Computed values

Ni3Fe9C5 (P-62m); PBE; volume 9 Å³ per atom
In4BP5 (Cm); PBE; volume 23 Å³ per atom
AgMn3N (P-4m2), (001)-plane biaxial strain: +2%; r²SCAN; magnetic moment 0.0 μB per atom
ordered Pd2Ge0.5Si0.5 (C2/m); PBE; density of states within about 0.2 eV of the Fermi level 0.480 states/eV per atom
ordered GeS0.5Se0.5 (Pmn21); LDA; electron effective mass 0.18 electron masses
BAl3PSbAs2 (Amm2); vdW-DF2 (remark: doubtful); electron effective mass 0.25 electron masses
PbGeCS (P3m1); r²SCAN+rVV10; density of states within about 0.2 eV of the Fermi level 0.473 states/eV per atom; mean Fermi velocity 5.594 10⁵ m/s
ordered Cd0.5Hg0.5Se (R3m), in the unit cell of CdHgS2; revPBE+D3; theoretical smallest direct gap 0.250 eV
cubic perovskite SnBaO3; GW (G0W0@PBE); theoretical smallest direct gap 1.971 eV; vs expt.: smallest direct gap 3.5 eV (cubic perovskite, approximate)
SnAl2CdO6 (P-3m1), (0001)-plane biaxial strain: +1.5%, cell clamped out of plane; r²SCAN+D3(BJ) (remark: without LO-TO splitting); highest zone-center phonon 906 cm⁻¹
α2-AlTi3; r²SCAN+rVV10; volume 16 Å³ per atom; vs expt.: volume 16.72 Å³/atom (300 K, diffraction)
monoclinic GaInO3, uniaxial strain ∥ [010]: -1%; PBEsol; lattice constant a 13.06 Å; lattice constant b 3.201 Å; lattice constant c 6.025 Å; density 6.264 g/cm³; mean distance to the nearest neighbour 1.900 Å; shortest distance from Ga to its first shell of neighbours 1.829 Å